Computed values

Crystal & Space group & Case & Method & Remark & Result & experiment \\
\hline
hexagonal NaAl$_{11}$O$_{17}$ & No. 194 & - & DFT-r2SCAN & - & atomisation energy per atom 6.29 eV/atom & - \\
monoclinic RhSi & No. 14 & - & PBE0 & - & enthalpy of formation -1.1 eV/atom & RhSi (P213): formation enthalpy -122.17 kJ/mol \\
3C-SiC & - & - & SCAN & - & volume per atom 10 Å^3/atom & volume 10.35 Å³/atom (diffraction) \\
cubic HgCr$_{2}$Se$_{4}$ & No. 227 & - & DFT-HSE06 & - & volume per atom 23 Å^3/atom & - \\
chalcopyrite CuFeS$_{2}$ & - & - & AM05 & - & Fe spin moment 2.68 Bohr magnetons & ordered moment 3.85 μB (chalcopyrite, tetragonal, for Fe, powder neutron diffraction) \\
ferroelectric NaNO$_{2}$ & - & - & r2SCAN+D3 & - & cell length a 3.439 angstrom; b lattice parameter 5.375 angstrom; cell parameter along the c axis 5.479 angstrom & a = 3.502, b = 5.379, c = 5.521 Å (30 K, diffraction, on the paper's own axes) \\
tetragonal AgGaS$_{2}$ & - & - & PBE0 & - & shear modulus (isotropic average) 22.6 GPa; tensile modulus (isotropic) 60.8 GPa; Poisson's ratio of a randomly oriented polycrystal 0.347; elastic modulus C$_{11}$ 88.7 GPa; elastic modulus C$_{12}$ 55.9 GPa; elastic modulus C$_{13}$ 56.6 GPa & shear modulus 19 GPa, Young's modulus 52 GPa, Poisson's ratio 0.37, C11 87.9 GPa (chalcopyrite, Brillouin scattering), C12 58.4 GPa (chalcopyrite, Brillouin scattering), C13 59.2 GPa (chalcopyrite, Brillouin scattering) \\
marshite (CuI) & - & - & DFT-PBE & of the electrons alone, at long wavelengths & refractive index 2.52; birefringence δ 0.000 & refractive index 2.346 (marshite, at 589 nm, natural crystal) \\
orthorhombic MoBr$_{3}$ & No. 59 & - & DFT-HSE06 & in its own antiferromagnetic order & magnetization M 0.0 μB per atom & - \\
tetragonal Ba$_{2}$TbNbO$_{6}$ & No. 87 & - & DFT-r2SCAN & - & cell length a 5.975 angstrom; cell parameter along the c axis 8.518 angstrom & a = 5.984, c = 8.482 Å (diffraction) \\
orthorhombic HoFeO$_{3}$ & - & - & DFT-PBE & - & enthalpy of formation -2.4 eV/atom & formation enthalpy -1389 kJ/mol (compiled experimental thermochemistry) \\
double perovskite La$_{2}$MgTiO$_{6}$ & - & - & MS2 & - & volume per atom 12 Å^3/atom & volume 12.10 Å³/atom (diffraction) \\
α-quartz-type GaAsO4 & P3121 & - & MS2, Reuss's bound, as under hydrostatic pressure & - & incompressibility 35 GPa & - \\
EuOs4Sb12 & Im-3 & - & LAK & - & computed VBM–CBM gap 0.0 eV & - \\
zinc-blende CdS & - & - & HSEsol & - & computed VBM–CBM gap 2.0 eV & band gap 2.42 eV (sphalerite, 298 K) \\
L12-ordered CrPt$_{3}$ & - & - & DFT (LDA) & - & magnetization M 0.6 μB per atom & saturation moment per atom 0.545 μB (Cu3Au type, 0 K, ordered state) \\
A-type La$_{2}$O$_{3}$ & - & - & rev-vdW-DF2 & - & shear modulus (isotropic average) 43.1 GPa; tensile modulus (isotropic) 115 GPa; Poisson's ratio of a randomly oriented polycrystal 0.339; elastic modulus C$_{11}$ 207 GPa; elastic modulus C$_{12}$ 125 GPa; elastic modulus C$_{13}$ 83.1 GPa & - \\
ScCo2 & Fd-3m & - & revPBE+D3 & - & volume per atom 13 Å^3/atom & volume 13.63 Å³/atom (diffraction) \\
cubic Eu & No. 229 & - & rVV10 & - & incompressibility 19 GPa & Eu (bcc, Im-3m): bulk modulus 8.3 GPa (300 K) \\
cubic Ni$_{2}$MnIn & No. 225 & - & BLYP & - & volume per atom 15 Å^3/atom & volume 14.01 Å³/atom (diffraction) \\
monoclinic BaSnS$_{2}$ & No. 14 & - & HSE06, corrected for spin-orbit coupling & - & computed VBM–CBM gap 2.2 eV & band gap 2.4 eV (monoclinic) \\
monoclinic Cs$_{2}$ZnGe$_{3}$S$_{8}$ & No. 14 & - & r2SCANh & it relaxed far from the starting structure & computed E$_{g}$^dir 3.27 eV & - \\
orthorhombic YCu$_{2}$ & No. 74 & - & PET-OMat (a learned potential that was trained on PBE), at its own relaxed structure and not DFT's & - & volume per atom 18 Å^3/atom & volume 18.07 Å³/atom (diffraction) \\
matlockite-type BiOCl & - & - & r2SCAN+rVV10, harmonic & - & highest vibrational frequency at Γ including longitudinal-transverse optical splitting 541 cm⁻¹ & - \\
YAlO$_{3}$ perovskite & - & - & BEEF-vdW & - & volume per atom 10 Å^3/atom & YAlO3 (P63/mmc): volume 12.34 Å³/atom (diffraction) \\
Hf5Sn3 & P63/mcm & - & OFR2 & - & enthalpy of formation -0.4 eV/atom & - \\
tetragonal Mn$_{2}$B & - & - & MACE-MPA-0 (a learned potential that was trained on PBE), at its own relaxed structure and not DFT's & - & volume per atom 9 Å^3/atom & volume 9.29 Å³/atom (diffraction) \\
Ba3Ta2Se9 & P21/c & on the r2SCAN+rVV10 structure & B3LYP & it relaxed far from the starting structure & computed VBM–CBM gap 2.4 eV & band gap 1.6 eV (monoclinic Ba3TM2Se9 type, powder, 298 K, UV-vis diffuse reflectance) \\
cubic PbF$_{2}$ & No. 225 & - & DFT-r2SCAN & - & ε$_{∞}$ 3.17 & electronic permittivity 2.9 (fluorite, approximate value) \\
orthorhombic CsCu$_{2}$I$_{3}$ & No. 63 & - & r2SCAN+rVV10, corrected for spin-orbit coupling & - & computed VBM–CBM gap 2.3 eV & - \\
hexagonal Fe$_{2}$(SeO$_{3}$)$_{3}$ & No. 176 & - & vdW-DF3-opt2 & - & enthalpy of formation -1.0 eV/atom & Fe2(SeO3)3 (phase not stated): formation enthalpy -1706.2 kJ/mol (298 K) \\
LuCo3B2 & P6/mmm & - & r2SCAN0 & - & volume per atom 11 Å^3/atom & volume 10.77 Å³/atom (diffraction) \\